orthorhombic titanium tungsten nitride (Ti3WN2) in Imma by vdW-DF3-opt2 => cell volume per atom 12.2 A^3/atom
tetragonal CaMg3Zn intermetallic in I4mm by r2SCAN meta-GGA => cell volume per atom 24.9 A^3/atom
trigonal CdIr2Sn2 intermetallic in P-3m1, ε_biax = +2% in the (0001) plane by DFT (PBEsol) => cell volume per atom 19.5 A^3/atom
monoclinic magnesium lead tin telluride (MgPbSn2Te4) in P2/m by HSE06 hybrid DFT => cell volume per atom 31.4 A^3/atom
monoclinic Ba3NF3 in P21/m by DFT (PBEsol) => cell volume per atom 22.2 A^3/atom
Ga6N2PAs3 in P3m1 by r2SCAN meta-GGA => cell volume per atom 18.3 A^3/atom
ZrZnSn2 in P4/mmm by r2SCAN+SOC => cell volume per atom 21.1 A^3/atom
tetragonal ordered GaP0.8Sb0.2 in I-4 by PET-OMat-S (machine-learned potential) => cell volume per atom 22.4 A^3/atom
monoclinic zirconium titanium oxide (Zr2TiO) in C2/c by DFT (PBEsol) => cell volume per atom 16.1 A^3/atom
rhombohedral Zn2RuGa3 intermetallic in R-3m by PET-OMat-S (machine-learned potential) => cell volume per atom 16.2 A^3/atom
trigonal LaSc2NC2 in P-3m1 by DFT (PBEsol) => cell volume per atom 14.0 A^3/atom
cubic lithium oxide (Li2O) in Fm-3m, +1.6% uniaxial strain parallel to [110] by MS-PBEl => cell volume per atom 8.2 A^3/atom [experiment: unstrained Li2O (Fm-3m): volume 8.22 Å³/atom (diffraction)]